First-principles data

We ran DFT (PBEsol) on cubic lead fluoride (PbF₂) in Fm3̄m and found that its formation energy per atom is -2.33 eV atom⁻¹. In experiments on it, the formation enthalpy is -676.13 kJ/mol (beta). We ran rev-vdW-DF2 on monoclinic BGSe (BaGa₄Se₇) in Pc and found that its cell volume per atom is 26.6 Å^3/atom. Experiment gives it a volume of 26.01 Å³/atom (93 K, diffraction). When CuAl2-type iron digermanide is calculated with r2SCANh, the formation energy per atom is 0.15 eV atom⁻¹. When CaTi2O4-type magnesium chromite is calculated with PBE+D3, the stiffness matrix element C33 is 370 GPa, the stiffness matrix element C44 is 120 GPa and the stiffness matrix element C66 is 121 GPa. When triclinic iron pyroborate (Fe₂B₂O₅) in P1̄ is calculated with revPBE+D3 (remark: D3 may have made this false; in its own antiferromagnetic order), the magnetization M is 0.00 μ_B/atom. We ran r2SCAN0 on Hf2InC MAX phase in P63/mmc and found that its Debye temperature is 399 K. In the lab, it shows a Debye temperature of 330 K (211 MAX phase, calorimetric). When K2Te in Fm-3m is calculated with PBE0, the calculated bandgap energy is 3.59 eV. We ran DFT (PBE) on delafossite copper indium oxide in R3̄m and found that its frequency of the highest optical mode at Γ with LO–TO splitting is 665 cm^-1. When hcp gadolinium in P6₃/mmc is calculated with AM05, the bulk elastic modulus is 36 GPa. In the lab, Gd (P63/mmc) shows a bulk modulus of 37.6 GPa (298 K). When cyanospinel potassium tetracyanocadmate is calculated with r2SCAN meta-GGA, the formation energy per atom is -0.12 eV atom⁻¹. When Be2SiO4 in R-3 is calculated with optB86b-vdW, the bulk elastic modulus is 180 GPa. Measurements on it find a bulk modulus of 212.8 GPa (isotropic average of measured elastic constants). When beta-silver iodide in P6₃mc is calculated with r2SCAN+rVV10, the stiffness matrix element C33 is 42.7 GPa, the stiffness matrix element C44 is 3.4 GPa and the stiffness matrix element C66 is 3.5 GPa. When it is measured, the C33 is 35.4 GPa (β, single crystal, 298 K, constant electric field), the C44 is 3.73 GPa (295 K) and the C66 is 3.99 GPa (wurtzite, 298 K). We ran HSE06 hybrid DFT on monoclinic copper germanium sulfide and found that its rigidity modulus μ of the isotropic aggregate is 35.0 GPa, its polycrystalline Young's modulus E is 90.7 GPa, its isotropic Poisson ratio ν is 0.294, its stiffness matrix element C11 is 130 GPa, its stiffness matrix element C12 is 48.0 GPa and its stiffness matrix element C13 is 40.7 GPa. When orthorhombic iridium(III) sulfide (Ir₂S₃) in Pbcn is calculated with r2SCAN0, the formation energy per atom is -0.69 eV atom⁻¹. In the lab, it shows a formation enthalpy of -244.5 kJ/mol (298 K). When orthorhombic GeTe₄Zr in Cmc2₁ is calculated with r2SCAN meta-GGA, the lattice parameter along the a axis is 4.029 angstrom, the b-axis lattice constant is 16.794 angstrom and the cell parameter along the c axis is 11.154 angstrom. In the lab, it shows a = 3.979, b = 15.93, c = 10.996 Å (150 K, diffraction, on the paper's own axes). When zircon-type LuPO4 in I41/amd is calculated with r2SCAN+rVV10, the stiffness matrix element C33 is 403 GPa, the stiffness matrix element C44 is 88.4 GPa and the stiffness matrix element C66 is 23.2 GPa. In experiments on it, the C33 is 382 GPa (Brillouin scattering), the C44 is 84.6 GPa (Brillouin scattering) and the C66 is 21.7 GPa (Brillouin scattering). We ran r2SCAN0 on hexagonal Ge₃La₅ in P6₃/mcm and found that its spin magnetic moment μS on the lanthanum atom is 0.15 μB. We ran DFT-LDA on cesium silver bismuth bromide double perovskite and found that its bulk elastic modulus is 33 GPa. When it is measured, the bulk modulus is 27.3 GPa. When Al2SiO4(OH)2 in Pnma is calculated with revPBE+D3, the formation energy per atom is -2.35 eV atom⁻¹. When rutile chromium dioxide is calculated with vdW-DF3-opt2, the spin magnetic moment μS on the chromium atom is 1.73 μB. We ran AM05 on ThCr2Si2-type As₂BaPd₂ and found that its longitudinal sound speed cl is 3.95 km s⁻¹, its transverse sound velocity is 2.14 km s⁻¹ and its Debye temperature is 257 K. Experimentally, As2BaPd2 (ThCr2Si2-type tetragonal, I4/mmm) has a Debye temperature of 144 K (single crystal, calorimetric, specific heat). We ran HSE06, corrected for spin-orbit coupling on Na2Te in Fm-3m and found that its calculated minimum direct energy gap is 2.62 eV. When orthorhombic samarium aluminate is calculated with HSEsol, the cell volume per atom is 10.2 Å^3/atom. As measured, it has a volume of 10.46 Å³/atom (diffraction). We ran rev-vdW-DF2 on silicon (Si) and found that its lattice parameter along the a axis is 5.457 angstrom. As measured, it has a = 5.43 Å (cubic). We ran r2SCAN+rVV10 on CdSb in Pbca and found that its formation energy per atom is -0.08 eV atom⁻¹. In experiments on CdSb (Pbca), the formation enthalpy is -15.1 kJ/mol (298 K). We ran r2SCAN+rVV10 on Tl2TeI6 in P21/c and found that its cell volume per atom is 40.1 Å^3/atom. Experimentally, Tl2TeI6 (P21/c) has a volume of 40.12 Å³/atom (diffraction). We ran r2SCAN meta-GGA on natrotantite (Na₂O₁₁Ta₄) and found that its cell volume per atom is 12.0 Å^3/atom. As measured, Na2O11Ta4 (R-3c) has a volume of 11.99 Å³/atom (diffraction). When fcc calcium is calculated with optB88-vdW, the magnetization M is 0.00 μ_B/atom. When NbSe3 in P21/m is calculated with AM05, the magnetization M is 0.00 μ_B/atom. We ran HSE06 hybrid DFT on cubic iron disulfide and found that its εs is 10.4. In experiments on it, the static permittivity is 26.31 (infrared reflectivity oscillator fit). We ran PBE+U on gillespite (BaFeO₁₀Si₄) and found that its calculated bandgap energy is 3.53 eV. We ran HSEsol on cubic Laves phase LuAl2 in Fd-3m and found that its cell volume per atom is 19.0 Å^3/atom.